compound, symmetry, case, functional, cell volume per atom [A^3/atom], expt.
Sr2CAs2ClBr, Cm, -1.5% uniaxial strain along [010], GGA-PBEsol, 28.3, -
rhombohedral CuSnGe2O6, #146, -, DFT-LDA, 11.2, -
orthorhombic TiW3CN3, #25, -, r²SCAN-L, 10.2, -
SrNiMnZn, R3m, -, r²SCAN+rVV10, 21.2, -
trigonal Pb2Sn2CdTe5, #156, -, HSE06 hybrid DFT, 34.4, -
tetragonal BaSrF2Br2, #99, -, PET-MAD-S 1.6 (machine-learned potential), 23.7, -
tetragonal AuCuGa4, #123, -, LAK, 18.3, -
hexagonal LuC8, #191, -, GGA-PBEsol, 9.9, -
trigonal MgPb2Se3, #164, -, DFT-LDA, 24.9, -
K2Li3I5, C2/m, -, HSE06 hybrid DFT, 35.3, -
rhombohedral Ta2CoIr3, #166, -, GGA-PBEsol, 14.8, -
wurtzite beryllia, -, -1% (10-10) biaxial strain, PET-MAD-S 1.6 (machine-learned potential), 6.7, unstrained BeO (P63mc): volume 6.90 Å³/atom (diffraction)
tetragonal Pt4Pd3Al, #139, -, r2SCAN meta-GGA, 14.8, -
rhombohedral Y2Sc2AlN5, #160, -, GGA-PBEsol, 11.8, -
pyrochlore Lu2Zr2O7, -, -, SevenNet-l3i5 (machine-learned potential), 13.0, -
GaS, R-3m, -1% uniaxial strain along [11-20], MACE-MPA-0+D3(BJ) (machine-learned potential), 21.9, unstrained GaS (P63/mmc): volume 21.57 Å³/atom (diffraction)